r²SCAN run on AlPtMnNb (space group F-43m) finished: calculated density = 9.899 g/cm^3, avg. NN distance rNN = 2.721 Å, cell parameter a = 6.285 Å, average of the 8 shortest interatomic distances from the Pt site = 2.721 Å
r²SCAN run on Zn3SnSe2Te2 (space group P4/mmm) finished: calculated density = 6.412 g/cm^3, avg. NN distance rNN = 2.704 Å, cell parameter a = 4.141 Å, lattice parameter c = 10.99 Å, average of the 6 shortest interatomic distances from the Zn site = 2.856 Å
r2SCAN+rVV10 run on WSe2 (space group P-3m1), at 8 GPa finished: calculated density = 10.22 g/cm^3, avg. NN distance rNN = 2.522 Å, shortest W–X distance (X any atom) = 2.522 Å [observed: WSe2 (hexagonal, P63/mmc) at ambient pressure: density = 9.2 g/cm³ (298 K)]
r²SCAN run on TiMo5 (space group P-3m1) finished: calculated density = 9.371 g/cm^3, avg. NN distance rNN = 2.710 Å, cell parameter a = 4.456 Å, lattice parameter c = 5.436 Å, average of the 8 shortest interatomic distances from the Ti site = 2.728 Å
HSE06 run on Zn3Cd2MgS6 (space group P3m1), P3m1 order with 21% unlike pairs finished: calculated density = 3.979 g/cm^3, avg. NN distance rNN = 2.402 Å, cell parameter a = 3.961 Å, lattice parameter c = 39.16 Å
r²SCAN run on Ga2NiHf (space group Cmcm) finished: calculated density = 10.43 g/cm^3, avg. NN distance rNN = 2.481 Å, cell parameter a = 4.030 Å, cell length b = 9.484 Å, lattice parameter c = 6.274 Å, average of the 9 shortest interatomic distances from the Ni site = 2.576 Å
r²SCAN run on α-hexacelsian (Al2BaSi2O8) finished: calculated density = 3.279 g/cm^3, avg. NN distance rNN = 1.722 Å, cell parameter a = 5.301 Å, lattice parameter c = 7.814 Å, average of the 4 shortest interatomic distances from the Si site = 1.624 Å [observed: a = 5.25, c = 7.84 Å (X-ray diffraction); Al2BaSi2O8 (celsian, C2/c): density = 3.34 g/cm³]
rVV10 run on C22H12O2 (space group P1) finished: calculated density = 1.490 g/cm^3, avg. NN distance rNN = 1.189 Å, cell parameter a = 5.863 Å, cell length b = 7.286 Å, lattice parameter c = 16.30 Å, average of the 2 shortest interatomic distances from the O site = 1.390 Å
PBEsol run on Ga2PbSe2Te2 (space group Cccm) finished: calculated density = 6.322 g/cm^3, avg. NN distance rNN = 2.604 Å, cell parameter a = 6.504 Å, cell length b = 10.94 Å, lattice parameter c = 11.22 Å, average of the 8 shortest interatomic distances from the Pb site = 3.280 Å
HSE06 run on ZnMgS2 (space group Pm) finished: calculated density = 3.003 g/cm^3, avg. NN distance rNN = 2.382 Å
r²SCAN run on CsSnI2Br (space group Pmmm), started as P21/m finished: calculated density = 4.390 g/cm^3, avg. NN distance rNN = 3.268 Å, cell parameter a = 4.577 Å, cell length b = 5.756 Å, lattice parameter c = 8.404 Å, shortest Sn–X distance (X any atom) = 2.878 Å
r²SCAN run on Pb2La5O12 (space group C2/m) finished: calculated density = 6.901 g/cm^3, avg. NN distance rNN = 2.285 Å, cell parameter a = 13.21 Å, cell length b = 6.349 Å, lattice parameter c = 7.818 Å, lattice angle β of the conventional cell = 107.2 °
r²SCAN run on Hg4Ca2Ba (space group Immm) finished: calculated density = 8.141 g/cm^3, avg. NN distance rNN = 3.136 Å, cell parameter a = 4.005 Å, cell length b = 4.983 Å, lattice parameter c = 20.85 Å, average of the 7 shortest interatomic distances from the Ca site = 3.245 Å
r²SCAN run on MnTa3O8 (space group Cm) (remark: not the ground state) finished: calculated density = 7.423 g/cm^3, avg. NN distance rNN = 1.926 Å, cell parameter a = 12.56 Å, cell length b = 3.946 Å, lattice parameter c = 6.822 Å, lattice angle β of the conventional cell = 106.2 °
PBEsol run on Ti2Co3Ni2Al3 (space group P4mm) finished: calculated density = 6.526 g/cm^3, avg. NN distance rNN = 2.483 Å, smallest first-neighbour distance of nickel = 2.471 Å
r2SCAN+D3(BJ) run on C2H2N2S (space group Pnma) finished: calculated density = 1.462 g/cm^3, avg. NN distance rNN = 1.191 Å, cell parameter a = 9.784 Å, cell length b = 6.042 Å, lattice parameter c = 6.618 Å, average distance from the S site to its first coordination shell = 1.659 Å
PBEsol run on Ga2Nb6C (space group I4/mmm) finished: calculated density = 8.227 g/cm^3, avg. NN distance rNN = 2.292 Å, cell parameter a = 6.226 Å, lattice parameter c = 7.383 Å, average distance from the Nb site to its first coordination shell = 2.133 Å
PBEsol run on Mo2Co3Pt2Ni (space group I-4m2) finished: calculated density = 13.54 g/cm^3, avg. NN distance rNN = 2.557 Å, cell parameter a = 3.754 Å, lattice parameter c = 14.22 Å, average of the 12 shortest interatomic distances from the Mo site = 2.609 Å
PBEsol run on CoAgI4 (space group C2) finished: calculated density = 5.446 g/cm^3, avg. NN distance rNN = 2.522 Å, cell parameter a = 8.439 Å, cell length b = 11.44 Å, lattice parameter c = 5.988 Å, lattice angle β of the conventional cell = 134.7 °
r²SCAN run on Mn3Pd3PtFe (space group Pmm2) (remark: not the ground state) finished: calculated density = 10.35 g/cm^3, avg. NN distance rNN = 2.678 Å, cell parameter a = 3.758 Å, cell length b = 3.958 Å, lattice parameter c = 7.933 Å, average of the 12 shortest interatomic distances from the Mn site = 2.762 Å
PBEsol run on Ni4Ir3W (space group I4/mmm) finished: calculated density = 16.59 g/cm^3, avg. NN distance rNN = 2.566 Å, cell parameter a = 3.718 Å, lattice parameter c = 14.41 Å, average of the 12 shortest interatomic distances from the Ir site = 2.604 Å
r²SCAN run on TiCu2Se2Te (space group Imm2) finished: calculated density = 5.448 g/cm^3, avg. NN distance rNN = 2.431 Å, cell parameter a = 4.060 Å, cell length b = 11.87 Å, lattice parameter c = 5.827 Å, average of the 4 shortest interatomic distances from the Ti site = 2.530 Å
PBEsol run on InLaSe2 (space group Pm) finished: calculated density = 6.711 g/cm^3, avg. NN distance rNN = 2.843 Å, cell parameter a = 4.115 Å, cell length b = 4.412 Å, lattice parameter c = 5.975 Å, lattice angle β of the conventional cell = 110.1 °
r²SCAN run on SbAlAs2 (space group P3m1) finished: calculated density = 4.238 g/cm^3, avg. NN distance rNN = 2.530 Å, cell parameter a = 3.973 Å, lattice parameter c = 8.558 Å, average of the 4 shortest interatomic distances from the Sb site = 2.989 Å
PBEsol run on Ni3Mn (space group I4/mmm) finished: calculated density = 8.924 g/cm^3, avg. NN distance rNN = 2.470 Å, cell parameter a = 3.501 Å, lattice parameter c = 14.03 Å, average of the 12 shortest interatomic distances from the Ni site = 2.477 Å
PBEsol run on CoGeF4 (space group Pmn21) finished: calculated density = 4.160 g/cm^3, avg. NN distance rNN = 1.956 Å, cell parameter a = 5.647 Å, cell length b = 5.621 Å, lattice parameter c = 5.220 Å, average of the 6 shortest interatomic distances from the Co site = 2.061 Å
PBEsol run on PbCd2SSe2 (space group P3m1) finished: calculated density = 7.406 g/cm^3, avg. NN distance rNN = 2.812 Å, cell parameter a = 4.033 Å, lattice parameter c = 19.80 Å, average of the 6 shortest interatomic distances from the Cd site = 2.789 Å
r²SCAN run on NiNa4O4 (space group C2/m) finished: calculated density = 3.097 g/cm^3, avg. NN distance rNN = 2.029 Å, cell parameter a = 7.582 Å, cell length b = 5.698 Å, lattice parameter c = 5.449 Å, lattice angle β of the conventional cell = 102.1 °
r²SCAN run on Ag3Pt (space group P63/mmc), started as P63/mmc finished: calculated density = 11.78 g/cm^3, avg. NN distance rNN = 2.673 Å, cell parameter a = 4.546 Å, lattice parameter c = 8.173 Å, shortest Pt–X distance (X any atom) = 2.625 Å
r²SCAN run on CdPb6Se7 (space group I4/mmm) finished: calculated density = 7.880 g/cm^3, avg. NN distance rNN = 2.939 Å, cell parameter a = 4.345 Å, lattice parameter c = 42.61 Å, average of the 6 shortest interatomic distances from the Se site = 3.063 Å
r²SCAN run on VZrHfN2 (space group Cm) finished: calculated density = 9.139 g/cm^3, avg. NN distance rNN = 2.076 Å, cell parameter a = 9.973 Å, cell length b = 4.603 Å, lattice parameter c = 6.121 Å, lattice angle β of the conventional cell = 115.6 °
r²SCAN run on CrNaS2 (space group P-3m1) finished: calculated density = 3.211 g/cm^3, avg. NN distance rNN = 2.538 Å, cell parameter a = 3.560 Å, lattice parameter c = 6.552 Å, average of the 6 shortest interatomic distances from the Cr site = 2.435 Å [observed: CrNaS2 (caswellsilverite, R-3m): density = 3.3 g/cm³ (calculated from cell, X-ray)]